DFT results

trigonal AgCuCl2 [P3m1, No. 156], biaxial ε_∥ = +1.2%, (0001) plane
functional: DFT (PBE)
calculated min. direct gap: 0.331 eV

Ba3SnTi2O9 [P4/mmm], +1.6% uniaxial strain along [001]
functional: DFT (PBE)
calculated min. direct gap: 1.954 eV

tetragonal BaSrTi2O6 [I4mm, No. 107]
functional: GLLB-SC
calculated min. direct gap: 3.878 eV
experiment: BaSrTi2O6 (alloy, Pm-3m): smallest direct gap = 3.96 eV (film, optical transmittance)

trigonal In2GaP3 [P3m1, No. 156], biaxial ε_∥ = +1%, (0001) plane
functional: HSE06@PBE
calculated min. direct gap: 1.238 eV

Ruddlesden-Popper Sr2SnO4 [I4/mmm], -1.6% biaxial strain in the (110) plane
functional: HSE06@PBE
calculated min. direct gap: 5.059 eV
experiment: unstrained Sr2SnO4 (Cmce): optical gap = 4.6 eV (roughly, at an unstated temperature, by optical absorption)

ScIn3N4 [P3m1], +0.8% biaxial strain in the (0001) plane
functional: rSCAN
calculated min. direct gap: 0.938 eV

hexagonal WMoS2Se2 [P-6m2, No. 187]
functional: PBE+D3(BJ)
calculated min. direct gap: 0.694 eV
experiment: WMoS2Se2 (alloy, P63/mmc): optical gap = 1.74 eV (nanostructure, UV-Vis absorbance)

trigonal Hg3Zn3SeTe5 [P3m1, No. 156], under biaxial strain of +1.5% in the (0001) plane, other dimensions fixed
functional: hybrid DFT (HSE06)
calculated min. direct gap: 0.504 eV

monoclinic GeSi2O6 [C2, No. 5], under uniaxial strain of +3% in the [100] direction, other dimensions fixed
functional: HSE06@PBE
calculated min. direct gap: 6.558 eV

8H-ZnS, biaxial ε_∥ = -1.2%, (0001) plane
functional: DFT (r2SCAN)
calculated min. direct gap: 2.762 eV
experiment: unstrained ZnS (8H, P63mc): band gap = 3.83 eV

orthorhombic BaPbPI [Pmm2, No. 25]
functional: DFT (r2SCAN)
calculated min. direct gap: 1.055 eV

trigonal ZnSe [P3m1, No. 156]
functional: revPBE
calculated min. direct gap: 1.424 eV
experiment: ZnSe (zincblende, F-43m): band gap = 2.7 eV (298 K)

monoclinic GeSi3O8 [C2, No. 5], under biaxial strain of +4.5% in the (001) plane, other dimensions fixed
functional: HSE06@PBE
calculated min. direct gap: 6.257 eV

3C-SiC, under uniaxial strain of +2.4% in the [001] direction, other dimensions fixed
functional: GFN1-xTB (tight binding)
calculated min. direct gap: 3.794 eV
experiment: unstrained SiC (3C, F-43m): smallest direct gap = 6.0 eV (298 K)

cotunnite-type CaH2 [Pnma]
functional: PW91
calculated min. direct gap: 3.750 eV

hexagonal WMo3S8 [P-6m2, No. 187], under biaxial strain of +2% in the (0001) plane, other dimensions fixed
functional: GFN1-xTB (tight binding)
remark: doubtful: it relaxed to a cell whose proportions differ from the given one's by over 8%
calculated min. direct gap: 0.673 eV

PtSn2S6 [P-3m1]
functional: HSE03
calculated min. direct gap: 2.006 eV

cubic GeSi7 [P-43m, No. 215], biaxial ε_∥ = -2.25%, (001) plane
functional: HSE06@PBE
calculated min. direct gap: 0.744 eV

tetragonal SrSnBr4 [P4/nmm, No. 129]
functional: HSE06@PBE
calculated min. direct gap: 3.658 eV

rhombohedral Pb2SnHfO6 [R3m, No. 160]
functional: PW91
calculated min. direct gap: 2.951 eV

hexagonal TiSiC2 [P63mc, No. 186], in the HfSiC2 lattice
functional: DFT (PBEsol)
calculated min. direct gap: 1.191 eV

tetragonal Ge5SiN8 [I-4, No. 82]
functional: HSE06@PBE
calculated min. direct gap: 3.820 eV

orthorhombic Mg3PAs [Pmm2, No. 25]
functional: HSE06@PBE
calculated min. direct gap: 2.025 eV

rhombohedral Mg2SnSiO6 [R3, No. 146]
functional: hybrid DFT (HSE06)
calculated min. direct gap: 5.528 eV